* Al3Ga2RuSc3 [P31m]: r²SCAN a-axis lattice constant 6.632 angstrom, c-axis lattice parameter 4.153 angstrom
* Ge3Si [Pmm2]: r²SCAN a-axis lattice constant 3.950 angstrom, b lattice parameter 6.526 angstrom, c-axis lattice parameter 6.841 angstrom
* Ca2PdSi3Zn4 [P-4m2], Ni-on-Zn substitution (NiZn) (site 3 of 3), 1 in 12: r²SCAN a-axis lattice constant 4.097 angstrom, c-axis lattice parameter 10.51 angstrom, ⟨dNN⟩ (dopant site, 5-fold coordination) 2.383 angstrom, relative change in volume per atom -0.509 %
* Co3Ni [P-6m2], Fe-on-Co substitution (FeCo) (next to 9 Co and 3 Ni), 8.33% Fe: PBEsol a-axis lattice constant 2.452 angstrom, c-axis lattice parameter 7.966 angstrom, ⟨dNN⟩ (dopant site, 12-fold coordination) 2.454 angstrom, relative change in volume per atom 0.145 %
* GeMn2 [P6_3/mmc]: PBEsol a-axis lattice constant 4.110 angstrom, c-axis lattice parameter 4.976 angstrom, crystal density 8.328 g/cm³, mean distance to the closest neighbouring atom 2.411 angstrom, separation of the closest pair of atoms 2.373 angstrom
* B1 ScSe, Mo-on-Sc substitution (MoSc), 1 in 16: r²SCAN a-axis lattice constant 5.464 angstrom, relative change in volume per atom 0.168 %
* LiNbO3-type O3TiZn, Ca-on-Zn substitution (CaZn), 1 in 8: r²SCAN a-axis lattice constant 5.144 angstrom, c-axis lattice parameter 13.68 angstrom, ⟨dNN⟩ (dopant site, 6-fold coordination) 2.317 angstrom, relative change in volume per atom 1.439 %
* Co5NiPd4 [P3m1]: r²SCAN a-axis lattice constant 2.639 angstrom, c-axis lattice parameter 20.98 angstrom
* Nb5PSi2 [Fmmm], Ge-on-Si substitution (GeSi), 1 in 8: r²SCAN a-axis lattice constant 9.256 angstrom, b lattice parameter 9.253 angstrom, c-axis lattice parameter 11.87 angstrom, ⟨dNN⟩ (dopant site, 9-fold coordination) 2.616 angstrom, relative change in volume per atom 0.400 %
* Mo3O8Zn2 [P6_3mc], Sn-on-Zn substitution (SnZn) (4-fold site), 1 in 4: r²SCAN (remark: doubtful: this method may have relaxed the cell to another structure than the given one) a-axis lattice constant 5.769 angstrom, c-axis lattice parameter 10.57 angstrom, ⟨dNN⟩ (dopant site, 4-fold coordination) 1.940 angstrom, relative change in volume per atom 2.371 %
* TiSnPt2Se8, sheet: r²SCAN a-axis lattice constant 3.707 angstrom, b lattice parameter 12.57 angstrom, out-of-plane distance between the outermost atoms 3.171 angstrom
* In4La2MgZn3 [C222], Ag-on-In substitution (AgIn) (site 2 of 3), 1 in 12: r²SCAN a-axis lattice constant 6.374 angstrom, b lattice parameter 6.378 angstrom, c-axis lattice parameter 11.55 angstrom, ⟨dNN⟩ (dopant site, 4-fold coordination) 2.681 angstrom, relative change in volume per atom -0.651 %
* GeILa [P-3m1]: r²SCAN+D3(BJ) a-axis lattice constant 4.388 angstrom, c-axis lattice parameter 11.69 angstrom [lab value: a = 4.272, c = 11.835 Å]
* Ba2Sn3S8 [C2/m]: HSE06 a-axis lattice constant 14.97 angstrom, b lattice parameter 7.677 angstrom, c-axis lattice parameter 6.598 angstrom
* Ga7P4As3 [Cm], S substituting for As (site 2 of 3), 1 in 9: r²SCAN a-axis lattice constant 6.801 angstrom, b lattice parameter 3.934 angstrom, c-axis lattice parameter 22.47 angstrom, ⟨dNN⟩ (dopant site, 4-fold coordination) 2.448 angstrom, relative change in volume per atom 0.399 %
* AuIn8La2 [P4/mmm], Pt-on-Au substitution (PtAu), 1 in 4: r²SCAN a-axis lattice constant 4.804 angstrom, c-axis lattice parameter 12.38 angstrom, ⟨dNN⟩ (dopant site, 8-fold coordination) 2.811 angstrom, relative change in volume per atom -0.725 %
* In3Ga2PSb4 [Imm2]: r²SCAN a-axis lattice constant 4.411 angstrom, b lattice parameter 4.424 angstrom, c-axis lattice parameter 31.38 angstrom, crystal density 5.434 g/cm³, mean distance to the closest neighbouring atom 2.683 angstrom, separation of the closest pair of atoms 2.514 angstrom
* Cr3Si [Pm-3n], Co substituting for Cr, 1 in 24: r²SCAN a-axis lattice constant 4.470 angstrom, ⟨dNN⟩ (dopant site, 14-fold coordination) 2.600 angstrom, relative change in volume per atom -0.179 %
* PtPd12In3 [P4/mmm]: r²SCAN a-axis lattice constant 3.970 angstrom, c-axis lattice parameter 15.94 angstrom
* β-GaS [P6_3/mmc], Sc-on-Ga substitution (ScGa), 1 in 16: r²SCAN+D3(BJ) a-axis lattice constant 3.606 angstrom, c-axis lattice parameter 15.58 angstrom, ⟨dNN⟩ (dopant site, 4-fold coordination) 2.477 angstrom, relative change in volume per atom 1.888 %
* CLiN [Pnma], Mg-on-Li substitution (MgLi), 1 in 16: HSE06 a-axis lattice constant 8.692 angstrom, b lattice parameter 3.708 angstrom, c-axis lattice parameter 6.598 angstrom, ⟨dNN⟩ (dopant site, 4-fold coordination) 2.150 angstrom, relative change in volume per atom -0.506 %
* BiMnO5V [P-1], W-on-vanadium substitution (W_V), 1 in 4: HSE06 a-axis lattice constant 5.430 angstrom, b lattice parameter 7.034 angstrom, c-axis lattice parameter 7.098 angstrom, ⟨dNN⟩ (dopant site, 4-fold coordination) 1.770 angstrom, relative change in volume per atom 2.749 %
* AgCu9 [C2/m]: r²SCAN a-axis lattice constant 8.130 angstrom, b lattice parameter 3.641 angstrom, c-axis lattice parameter 8.137 angstrom, crystal density 9.372 g/cm³, mean distance to the closest neighbouring atom 2.513 angstrom, conventional-cell β 90.28 degrees
* α-CuGaO2, Na-on-Ga substitution (NaGa), 7.69% Na: r²SCAN a-axis lattice constant 2.986 angstrom, c-axis lattice parameter 17.09 angstrom, ⟨dNN⟩ (dopant site, 6-fold coordination) 2.215 angstrom, relative change in volume per atom 1.014 %
* La2NiO4 [Cmce]: r²SCAN a-axis lattice constant 5.469 angstrom, b lattice parameter 12.43 angstrom, c-axis lattice parameter 5.619 angstrom [lab value: a = 5.442, b = 12.49, c = 5.536 Å (diffraction, on the paper's own axes)]
* CuPd2V [Fmmm], Nb-on-vanadium substitution (Nb_V), 1 in 8: r²SCAN a-axis lattice constant 5.446 angstrom, b lattice parameter 5.451 angstrom, c-axis lattice parameter 7.492 angstrom, ⟨dNN⟩ (dopant site, 12-fold coordination) 2.714 angstrom, relative change in volume per atom 0.911 %
* BaO8TiV2 [C2/m]: PBEsol a-axis lattice constant 8.776 angstrom, b lattice parameter 5.565 angstrom, c-axis lattice parameter 7.487 angstrom, crystal density 3.775 g/cm³, mean distance to the closest neighbouring atom 1.800 angstrom, conventional-cell β 92.86 degrees
* HfPTe [Immm]: r²SCAN a-axis lattice constant 3.658 angstrom, b lattice parameter 5.663 angstrom, c-axis lattice parameter 13.13 angstrom, crystal density 8.232 g/cm³, mean distance to the closest neighbouring atom 2.620 angstrom, separation of the closest pair of atoms 2.236 angstrom
* 1T-S2Ti [P-3m1], Se-on-S substitution (SeS), 1 in 18: r²SCAN+D3(BJ) a-axis lattice constant 3.411 angstrom, c-axis lattice parameter 5.724 angstrom, ⟨dNN⟩ (dopant site, 3-fold coordination) 2.547 angstrom, relative change in volume per atom 0.899 %
* BaCa4Sr2 [P3m1]: r²SCAN a-axis lattice constant 4.102 angstrom, c-axis lattice parameter 23.84 angstrom
* CHfSZr [P6_3mc]: r²SCAN a-axis lattice constant 3.401 angstrom, c-axis lattice parameter 12.12 angstrom
* AgPd4Sn, (100) slab, about 8 Å thick (on the ordered crystal's own axes): PBEsol a-axis lattice constant 3.891 angstrom, b lattice parameter 5.729 angstrom, mean distance to the closest neighbouring atom 2.717 angstrom, out-of-plane distance between the outermost atoms 6.807 angstrom